MACE-MPA-0 (machine-learned potential) gives Ga<sub>2</sub>AlN<sub>3</sub> (Cm) a V/N of 11.4 Å³ per atom.

GFN1-xTB (tight binding) gives ordered Ga<sub>0.8</sub>Al<sub>0.2</sub>As (I-4) a V/N of 23.5 Å³ per atom.

SevenNet-0 (machine-learned potential) gives zinc metagermanate ilmenite a V/N of 10.4 Å³ per atom.

PET-MAD-S 1.6+D3(BJ) (machine-learned potential) gives 4H-zinc sulfide a V/N of 19.3 Å³ per atom. Measurements on it find a volume of 19.81 Å³/atom (4-layer polytype, diffraction).

WC predicts that LiZnP (F-43m) has a V/N of 15.5 Å³ per atom. Experimentally, it has a volume of 16.08 Å³/atom (diffraction).

TPSS predicts that In<sub>5</sub>GaAs<sub>6</sub> (Cm) has a V/N of 28.2 Å³ per atom.

DFT (PBE) predicts that ilmenite-type lithium niobate (R-3) has a V/N of 11.4 Å³ per atom. Experimentally, it has a volume of 11.26 Å³/atom (diffraction).

DFT-LDA gives YScInGaN<sub>4</sub> (P2/m) a V/N of 11.7 Å³ per atom.

PET-MAD-S 1.6+D3(BJ) (machine-learned potential) gives GaBAl<sub>10</sub>N<sub>12</sub> (P1) a V/N of 10.0 Å³ per atom.

DFT-LDA predicts that Mg<sub>3</sub>NiO<sub>4</sub> (Pm-3m) (remark: not the ground state) has a V/N of 8.9 Å³ per atom.

MACE-MPA-0 (machine-learned potential) gives MgGeTiSnO<sub>6</sub> (R3) a V/N of 12.1 Å³ per atom.

DFT (PBEsol) predicts that ordered GaP<sub>0.5</sub>As<sub>0.5</sub> (P-4m2) has a V/N of 21.3 Å³ per atom.